DFT results

compound & symmetry & case & functional & remark & result & lab value \\
\hline
ordered Cs0.5K1.5VF6 & P-4m2 & - & PBE+U & - & max. atomic spin moment ms 0.980 μ_B & - \\
Ba2ScTaO6 & Fm-3m & on the lattice of Ba2GaTaO6 & WC & - & calculated electronic band gap 3.14 eV & unstrained Ba2ScTaO6 (Fm-3m): band gap = 4.66 eV (powder, diffuse reflectance) \\
Hf2CN & R-3m & +1.5% uniaxial strain along [0001] & DFT (PBEsol) & - & average DOS within approximately ±0.2 eV of the Fermi level 0.232 states/eV per atom; total energy per atom referenced to zero strain 3.491 meV atom⁻¹; applied uniaxial stress (σ > 0 for tension) 6.394 GPa & - \\
cubic BaSnO3 & Pm-3m & +1.5% uniaxial strain along [110], other dimensions held & DFT (PBE) & - & calculated electronic band gap 0.46 eV & unstrained BaSnO3 (cubic perovskite, Pm-3m): band gap = 2.99 eV (single crystal, 300 K, optical absorption) \\
half-Heusler HfNiSi & - & - & DFT (PBE) & - & ΔEf -0.78 eV atom⁻¹ & - \\
WMoS4 & - & sheet, -2% uniaxial strain in its plane, at right angles to a shortest lattice vector & DFT (PBE) & - & me* 0.42 m_e & - \\
CdAl4O7 & C2/c & +2.4% uniaxial strain along [100], other dimensions held & r2SCAN meta-GGA & doubtful & hole effective mass (harmonic mean over directions) 1.593 m_e & - \\
ordered In0.5Ga0.5S & P-6m2 & +3% uniaxial strain along [0001], other dimensions held & HSE06@PBE & - & calculated electronic band gap 1.98 eV & - \\
cubic V3Si & - & - & DFT (PBEsol) & doubtful & average DOS within approximately ±0.2 eV of the Fermi level 1.506 states/eV per atom & - \\
Rb2NiF6 & Fm-3m & +3% biaxial strain in the (001) plane, other dimensions held & DFT (PBEsol) & - & ⟨dNN⟩ 2.068 Å; shortest F–neighbor distance in the first coordination shell 1.790 Å; d_max from F to its first coordination shell 1.792 Å & - \\
CdCoO2 & Cmmm & - & DFT (PBE) & - & max. atomic spin moment ms 2.454 μ_B & - \\
HfSSe & P2_1/m & -0.8% uniaxial strain along [001] & GW (G₀W₀@PBE) & - & calculated electronic band gap 1.20 eV & - \\
Ga3AlAs4 & Amm2 & -1.5% uniaxial strain along [001] & DFT (PBE) & - & average volume per atom 23.7 Å³ per atom & - \\
BiFeO3 & P4mm & +1.5% biaxial strain in the (001) plane & rev-vdW-DF2 & - & calculated electronic band gap 0.53 eV & - \\
ZrMg3 & Pm-3m & - & DFT (PBE) & without LO-TO splitting & maximum zone-center phonon frequency (no LO-TO splitting) 262 1/cm & - \\
TiO2(B) & - & - & rigid-ion Morse (force field) & doubtful: it relaxed to a cell whose proportions differ from the given one's by over 8% & average volume per atom 12.3 Å³ per atom & TiO2 (P42/mnm): volume = 10.38 Å³/atom (diffraction) \\
La3Cr5SiO14 & P3 & - & r2SCAN meta-GGA & - & max. atomic spin moment ms 2.890 μ_B & - \\
Fe3Co2Ni & P4/mmm & -2.4% biaxial strain in the (001) plane & DFT (PBEsol) & - & unit-cell edge length a 2.780 Å; lattice parameter c 8.580 Å; calculated density 8.614 g/cm^3; ⟨dNN⟩ 2.427 Å; shortest Co–neighbor distance in the first coordination shell 2.424 Å; strain perpendicular to the (001) plane 4.667 % & - \\
ZrTa4C5 & C2/m & +1.6% biaxial strain in the (001) plane & r2SCAN meta-GGA & - & d_max from Zr to its first coordination shell 2.334 Å; strain perpendicular to the (001) plane -0.789 % & - \\
AlTaC2 & P6_3mc & - & DFT (PBEsol) & doubtful & direction-averaged optical dielectric constant 13.52 & - \\
cubic PbTiO3 & Pm-3m & - & r2SCAN meta-GGA & doubtful & me* 0.72 m_e & - \\
AlB7Sb8 & P-6m2 & - & rev-vdW-DF2 & - & average DOS within approximately ±0.4 eV of the Fermi level 0.302 states/eV per atom & - \\
Fe2Pt3Ni & P2/m & - & revTPSS & - & magnetic moment per atom 1.34 Bohr magnetons per atom & - \\
AgCuF4 & P2_1/c & +2.4% shear strain between [001] and [010] & PBE+D3(BJ) & - & ⟨dNN⟩ 1.916 Å; shortest F–neighbor distance in the first coordination shell 1.860 Å & - \\